{"formula": "chalcopyrite LGSe", "xc": "HSE06", "calculated minimum vertical gap between the valence and conduction bands [eV]": 3.18, "experiment": "band gap = 3.4 eV (powder, optical band gap)"}
{"formula": "ReP2", "sg": "Pnnm", "xc": "PBE", "G-modulus [GPa]": 121.4, "elastic modulus [GPa]": 301}
{"formula": "MgNiO2", "sg": "R-3m", "xc": "r²SCAN+U", "G-modulus [GPa]": 121, "elastic modulus [GPa]": 300}
{"formula": "Li3LaSb2", "sg": "P-3m1, #164", "case": "treated as non-magnetic", "xc": "r²SCAN+rVV10", "formation energy per atom [eV per atom]": -1.02}
{"formula": "tribarium silicate (Ba3SiO5)", "sg": "I4/mcm, #140", "xc": "r²SCAN", "mass density [g/cc]": 5.75, "E_hull (compound itself excluded from the hull) [meV/atom]": -5, "E_coh per atom [eV per atom]": 5.93}
{"formula": "K4Cu3Cl8", "sg": "I4/mmm, #139", "xc": "r²SCAN+rVV10", "mass density [g/cc]": 2.65, "E_hull (compound itself excluded from the hull) [meV/atom]": 16, "E_coh per atom [eV per atom]": 3.32}
{"formula": "cobalt metaborate (CoB2O4)", "sg": "Imm2, #44", "xc": "r²SCAN+U", "highest magnetic moment on any atom [μB]": 2.57, "magnetisation μ_0M [T]": 0.00, "FM stabilisation energy against the most favourable competing order [meV per magnetic atom]": -2}
{"formula": "AgAu(CN)2", "sg": "Immm, #71", "xc": "r²SCAN", "formation energy per atom [eV per atom]": 0.37}
{"formula": "K2InIO6", "sg": "Fm-3m, #225", "xc": "PBE", "mean atomic volume [Å³ per atom]": 13.8}
{"formula": "ZrI2Br", "sg": "Amm2, #38", "xc": "HSE06", "magnetization M [μB per atom]": 0.00}
{"formula": "mercuric bromide (HgBr2)", "sg": "P-3m1, #164", "xc": "r²SCAN+rVV10", "formation energy per atom [eV per atom]": -0.52, "experiment": "HgBr2 (Cmc21): formation enthalpy = -171 kJ/mol (298 K)"}
{"formula": "Zr2FeAl3", "sg": "R-3m", "xc": "r²SCAN", "mass density [g/cc]": 5.20, "E_hull (compound itself excluded from the hull) [meV/atom]": 6, "E_coh per atom [eV per atom]": 4.97, "DOS at the Fermi level [per eV per atom]": 0.74}
{"formula": "antiperovskite Ca3AuN", "xc": "r²SCAN", "bulk elastic modulus [GPa]": 60}
{"formula": "Ta5RuB4", "sg": "Pmm2, #25", "xc": "PBE", "magnetization M [μB per atom]": 0.00}
{"formula": "alpha′H-dicalcium silicate", "xc": "r²SCAN", "mean atomic volume [Å³ per atom]": 12.7, "experiment": "volume = 13.72 Å³/atom (diffraction)"}
{"formula": "Be2I3Cl", "sg": "C2", "xc": "r²SCAN+rVV10", "bulk elastic modulus [GPa]": 16}
{"formula": "KNaBi2Ti4O12", "sg": "Amm2, #38", "xc": "r²SCAN", "magnetization M [μB per atom]": 0.00}
{"formula": "FePtAu", "sg": "P4mm, #99", "xc": "r²SCAN", "formation energy per atom [eV per atom]": -0.20}
{"formula": "AgAuF4", "sg": "P4/mbm", "xc": "rev-vdW-DF2", "magnetization M [μB per atom]": 0.00}
{"formula": "Re2H", "sg": "P-3m1, #164", "xc": "PBE", "bulk elastic modulus [GPa]": 352}
{"formula": "AgZn3BS5", "sg": "P1, #1", "xc": "r²SCANh", "calculated minimum vertical gap between the valence and conduction bands [eV]": 3.24, "mass density [g/cc]": 4.32}
{"formula": "copper aluminum ditelluride (CuAlTe2)", "sg": "Pna21, #33", "xc": "r²SCAN", "magnetization M [μB per atom]": 0.00}
{"formula": "antiperovskite Ca3BiN", "xc": "r²SCAN+rVV10", "mass density [g/cc]": 4.95, "E_coh per atom [eV per atom]": 4.05}
{"formula": "TlAgF6", "sg": "P-1, #2", "case": "element: F, site: F1", "xc": "BSE on r²SCAN", "E_CBM − E_peak for the first F K-edge XANES peak (BSE) [eV]": 3.1, "F K-edge linear dichroism [Mb]": 4.88}
{"formula": "CsCaBi", "sg": "P4/nmm, #129", "xc": "HSE06 with spin-orbit coupling", "calculated energy band gap [eV]": 1.23}
{"formula": "antimony trifluoride (SbF3)", "sg": "R-3, #148", "xc": "r²SCAN", "r2SCAN high-frequency relative permittivity": 2.54}
{"formula": "Th2Fe15Al2", "sg": "R-3m", "xc": "r²SCAN", "highest magnetic moment on any atom [μB]": 2.77, "magnetisation μ_0M [T]": 1.54, "abs((N_↑ − N_↓)/(N_↑ + N_↓)) at E_F [%]": 50, "FM stabilisation energy against the most favourable competing order [meV per magnetic atom]": 179}
{"formula": "Mn2FeSn2", "sg": "C2/m, #12", "xc": "r²SCAN", "highest magnetic moment on any atom [μB]": 3.62, "magnetisation μ_0M [T]": 1.23, "abs((N_↑ − N_↓)/(N_↑ + N_↓)) at E_F [%]": 37, "FM stabilisation energy against the most favourable competing order [meV per magnetic atom]": 6.5}
{"formula": "Rb2MgSi4", "sg": "F-43m, #216", "xc": "HSE06", "calculated minimum vertical gap between the valence and conduction bands [eV]": 2.12}
{"formula": "Na2HgPb", "sg": "Cmcm", "xc": "r²SCAN", "mean atomic volume [Å³ per atom]": 28.8}
{"formula": "HgV2O6", "sg": "C2/m", "xc": "r²SCAN", "mass density [g/cc]": 5.53, "E_hull (compound itself excluded from the hull) [meV/atom]": -15, "E_coh per atom [eV per atom]": 5.04}
{"formula": "Ba2TlO", "sg": "I4/mcm, #140", "xc": "PBE", "calculated energy band gap [eV]": 0.00}